Simulation summary

Formula & Space group & System & Method & Remark & Average volume per atom [Å³ per atom] & measured \\
\hline
CdHg3MgSe5 & No. 20 & - & DFT-PBEsol & - & 28 & - \\
La2Al2Pb3Ge & No. 156 & -1.6% strain applied along the [11-20] axis & DFT-HSE06 & - & 28 & - \\
Hf3Ge2 & No. 127 & biaxial ε_∥ = -2.4%, (001) plane & DFT-PBEsol & - & 18 & - \\
Cd4AsSe2I & No. 5 & - & DFT-PBEsol & - & 30 & - \\
Nb6FePd & No. 200 & - & PET-OMat-S (machine-learned potential) & - & 17 & - \\
IrCo6Ni5 & Cmmm & +1.5% uniaxial strain along [001] & DFT-r2SCAN & - & 11 & - \\
CaCu4In2Sn & R-3m & - & SOGGA & - & 19 & - \\
TiPt3Ag2 & No. 65 & - & PET-OMAD-S (machine-learned potential) & - & 15 & - \\
Al2Se5 & No. 12 & - & r2SCAN+rVV10 & - & 25 & - \\
Y3Rh2PdIn3 & No. 189 & - & DFT-PBEsol & - & 21 & - \\
BaRhIrSn2 & No. 119 & biaxial ε_∥ = +1.2%, (100) plane & PET-OMAD-S (machine-learned potential) & - & 24 & - \\
CoHfF6 & No. 148 & - & DFT-r2SCAN & doubtful: the cell isn't fully relaxed & 16 & - \\
Eu2H3Cl & No. 164 & - & DFT-PBEsol & - & 15 & - \\
FeCo2Ga & No. 123 & - & DFT (LDA) & - & 11 & FeCo2Ga (Fm-3m): volume = 11.80 Å³/atom (diffraction) \\
Mg2ZnHgSe4 & No. 8 & +2% strain applied along the [100] axis & BEEF-vdW & - & 28 & - \\
Pb6Se5Te & C2/m & at 2 GPa & DFT-r2SCAN & - & 29 & - \\
AgZnBi & No. 12 & biaxial ε_∥ = -1.2%, (010) plane & HISS & - & 23 & - \\
Pd2Ni12CuAg & Cmmm & - & SevenNet-0 (machine-learned potential) & - & 12 & - \\
MgTiCl6 & No. 147 & - & DFT-r2SCAN & - & 24 & - \\
SrAu2Zn2 & No. 129 & - & DFT-HSE06 & - & 22 & - \\
V2SiAs2S2 & No. 187 & - & DFT-r2SCAN & - & 18 & - \\
Ba2SnTiO6 & No. 225 & -4.5% strain applied along the [110] axis & DFT-HSE06 & - & 13 & - \\
Ba2AuCuAs2 & P-6m2 & at 6 GPa & PBEsol+D3 & - & 23 & - \\
Cu2SnTe3 & Cm & Imm2 order & DFT-PBEsol & - & 28 & - \\
ZrHf2S & No. 63 & - & r2SCAN+SOC & - & 19 & - \\
PdPt3Ge8 & No. 221 & - & DFT-PBEsol & - & 18 & - \\
Al5B2N5P2 & R3m & - & r2SCAN+rVV10 & - & 10 & - \\
Ti2WGa2 & No. 127 & - & DFT-PBEsol & - & 15 & - \\
Cs2TiClBr5 & I4mm & - & DFT-PBEsol & - & 33 & - \\
Hg3ZnTe4 & R3m & - & DFT-HSE06 & - & 34 & - \\
AgNaIn2S4 & No. 121 & - & DFT-HSE06 & - & 26 & - \\
Cu2ZnGeTe3Se & No. 38 & Cm atomic arrangement with 42% mixed pairs & SevenNet-l3i5 (machine-learned potential) & - & 27 & - \\